| Compound | Symmetry | Case | Functional | Remark | Result | measured |
|---|---|---|---|---|---|---|
| tetragonal TiGeO$_4$ | I4$_1$md, No. 109 | - | HSE06 | - | formation enthalpy -2.40 eV per atom | - |
| orthorhombic LiGaAl$_2$O$_2$N$_2$ | Pmc2$_1$, No. 26 | - | r2SCAN | - | CBM effective mass 0.36 m_e | - |
| orthorhombic Ba$_2$ZnS$_3$ | Pnma, No. 62 | - | HSE06 | - | computed E$_g$ 2.94 eV | band gap = 3.18 eV (powder, optical absorption spectrum) |
| monoclinic Sr$_7$BeTa$_{32}$O$_{88}$ | C2, No. 5 | spin-restricted | r2SCAN | - | theoretical density 7.76 g/cm^3; crystal binding energy relative to isolated atoms 7.26 eV per atom | - |
| monoclinic GdBi$_3$O$_6$ | C2/c, No. 15 | - | r2SCAN | - | formation enthalpy -1.89 eV per atom | - |
| MoTeO6 | P21/c | - | HSE06 | - | computed E$_g$ (direct) 3.08 eV | - |
| MgCdSi2As4 | Pc | - | r2SCANh | - | formation enthalpy -0.33 eV per atom | - |
| orthorhombic ScGa$_3$N$_4$ | Pmn2$_1$, No. 31 | - | r2SCAN | - | cell volume per atom 12.1 Å^3/atom | - |
| orthorhombic TiMnSb | Pnma, No. 62 | - | r2SCAN | - | formation enthalpy -0.39 eV per atom | - |
| monoclinic Cs$_2$GeSe$_3$ | C2/m, No. 12 | - | r2SCAN+rVV10 | - | K$_0$ 15 GPa | - |
| tetragonal CuInSi$_2$P$_4$ | I$\bar{4}$2m, No. 121 | - | HSE06+D3 | - | computed E$_g$ 1.00 eV | - |
| monoclinic Al$_7$O$_9$ | P2$_1$/m, No. 11 | - | r2SCAN | - | formation enthalpy -3.02 eV per atom | - |
| orthorhombic TaZnGa$_2$ | Cmmm, No. 65 | - | PBEsol | - | total magnetic moment per atom 0.00 μ_B/atom | - |
| orthorhombic Ba$_2$GeSi$_3$ | Pnma, No. 62 | - | HSE06 | - | computed E$_g$ 1.14 eV | - |
| TiO2 | Pm-3m | - | r2SCAN+rVV10 | - | shear modulus 42 GPa; Young's modulus 115 GPa | TiO2 (P42/mnm): Young's modulus = 285.1 GPa (Hill average of measured elastic constants); TiO2 (rutile, P42/mnm): shear modulus = 111.5 GPa (polycrystal, 298 K) |
| trigonal Sr$_{18}$Zn$_{35}$Si$_3$P$_{34}$ | P3m1, No. 156 | - | LAK | - | cell volume per atom 21.3 Å^3/atom | - |
| tetragonal TiGaAl$_2$ | I4/mmm, No. 139 | - | r2SCAN | - | cell volume per atom 15.6 Å^3/atom | - |
| trigonal V$_2$W | P$\bar{3}$m1, No. 164 | (01$\bar{1}$2) surface plane | r2SCAN | - | workfunction 4.43 eV | - |
| triclinic Mg$_7$MoInSn$_7$Sb$_{16}$ | P1, No. 1 | - | r2SCAN+rVV10 | - | K$_0$ 43 GPa | - |
| triclinic Lu$_4$Zr$_3$O$_{12}$ | P$\bar{1}$, No. 2 | - | r2SCAN+rVV10 | - | theoretical density 8.02 g/cm^3; ΔE vs. competing phases -22 meV atom⁻¹; crystal binding energy relative to isolated atoms 7.56 eV per atom | - |
| CaSmSi2 | Pmmn | - | r2SCAN | - | shear modulus 53 GPa; Young's modulus 127 GPa | - |
| monoclinic Ba$_4$Sb$_3$O$_{10}$ | Cm, No. 8 | - | r2SCAN | - | theoretical density 6.44 g/cm^3; ΔE vs. competing phases 72 meV atom⁻¹; crystal binding energy relative to isolated atoms 4.89 eV per atom | - |
| triclinic Hf$_2$Zr$_4$SiBr$_{12}$ | P$\bar{1}$, No. 2 | (100) surface plane | r2SCAN+rVV10 | - | surface energy per unit area 0.22 J/m^2 | - |
| trigonal CsTh$_2$Zr$_3$N$_6$ | P$\bar{3}$m1, No. 164 | - | r2SCAN+rVV10 | - | total magnetic moment per atom 0.00 μ_B/atom | - |
| tetragonal Zn$_4$Sb$_2$Te$_3$ | I4$_1$/amd, No. 141 | - | r2SCAN+rVV10 | - | shear modulus 25 GPa; Young's modulus 65 GPa | - |
| InAl3Te6 | P32 | - | G0W0@r2SCAN (with r2SCAN's spin-orbit coupling added) | - | computed direct bandgap E$_g$,dir (G0W0 with SOC) 2.14 eV; computed energy of the minimum direct gap above E$_g$ in G₀W₀ with SO coupling 0.19 eV | - |
| orthorhombic Ni$_3$Sb$_5$ | Cmc2$_1$, No. 36 | - | r2SCAN | - | theoretical density 8.06 g/cm^3; ΔE vs. competing phases 12 meV atom⁻¹; crystal binding energy relative to isolated atoms 3.53 eV per atom; N(E$_F$) 0.40 per eV per atom | - |
| hexagonal Sc$_2$Zr$_2$Mn$_3$Fe$_3$Ru$_2$ | P$\bar{6}$m2, No. 187 | - | r2SCAN | - | cell volume per atom 15.7 Å^3/atom | - |
| rhombohedral Ca$_4$PdO$_6$ | R$\bar{3}$c, No. 167 | - | r2SCAN | - | total magnetic moment per atom 0.00 μ_B/atom | - |
| Zn4PS2Br | I-4 | - | HSE06 | - | computed E$_g$ (direct) 2.91 eV; theoretical density 4.17 g/cm^3 | - |
| orthorhombic HfTcSi$_2$ | Pbam, No. 55 | isolated Cu impurity | r2SCAN | - | dilute heat of solution of Cu -0.30 eV; solution energy of Cu at the solubility limit -0.02 eV; change in crystal volume on incorporating a single copper impurity -2.3 Å³; heat of solution at saturation minus that from the element 0.28 eV | - |
| triclinic TlDy$_{15}$O$_{23}$(O$_2$) | P1, No. 1 | - | HSE06 | 4f levels left out | computed E$_g$ (direct) 4.16 eV; computed E$_g$^SOC 4.09 eV | - |